Compound	Symmetry	Case	Functional	Remark	Result	observed
Li8SO3	Pm-3m	-	PBE	-	mean electronic relative permittivity 3.306; long-wavelength refractive index (mean over directions) 1.818; birefringence (extraordinary less ordinary index) 0.000	-
LiFeP	P4/nmm	neutral Fe vacancy, 24-atom cell, from the pure elements	r2SCAN	-	defect formation energy 0.98 eV	-
Ge	-	-	PET-OMat-S (machine-learned potential)	-	volume 24.0 Å³/atom	volume 22.63 Å³/atom (diffraction)
IrAgTe4 (010)	P21/c	slab thickness = 9.9 Å	PET-MAD-S 1.6 (machine-learned potential)	-	surface energy 0.27 J/m2	-
θ-TaN (11-20)	P-6m2	slab thickness = 4.4 Å	PBE	-	work function 4.17 eV	TaN (phase not stated): work function 4.3 eV (film, approximate, gate metal)
SrPd2As2	P2/m	platinum dopant on a palladium site, on 1 of 12 sublattice sites	optB88-vdW	-	density of states within about 0.4 eV of the Fermi level 0.390 states/eV per atom	-
pyrite-type PtBi2	Pa-3	(001) surface, 13.4 Å film	PBEsol	-	surface energy 0.65 J/m2	-
SnSb2Te4	-	two-dimensional (2D) nanosheet	PBE	-	electron affinity 4.24 eV	-
In4Al3GaS4Se4	Pm	-	MACE-MPA-0+D3(BJ) (machine-learned potential)	-	energy of formation -0.63 eV/atom	-
NaCu2	Fd-3m	Zn substituting for Cu, 1 in 16	AM05	-	density of states within about 0.4 eV of the Fermi level 0.281 states/eV per atom	-
MnZnSe2	R3m	-	PBEsol	not the ground state	largest spin moment on one atom 4.178 μB	-
HgSbSeS2	-	two-dimensional (2D) nanosheet	PBE	-	ionization energy 5.81 eV	-
Cd2HgS3	P3m1	neutral sulfur monovacancy (site 6 of 6), vs. pure elements, 36 atoms/cell	PBE+D3	doubtful: it includes the strain energy of another functional's geometry	defect formation energy 2.54 eV	-
Ga4Al2As5Sb	P3m1	germanium dopant on an arsenic site (site 2 of 5), on 1 of 15 sublattice sites	SevenNet-l3i5 (machine-learned potential)	-	substitution energy 1.06 eV	-
TiVGe2Si2 (110)	F222	slab thickness = 8.2 Å	r2SCAN	-	work function 4.12 eV	-
Ge3C	P3m1	neutral germanium self-interstitial, 32-atom supercell, Ge-rich conditions	PET-OMat-S (machine-learned potential)	-	defect formation energy 2.45 eV	-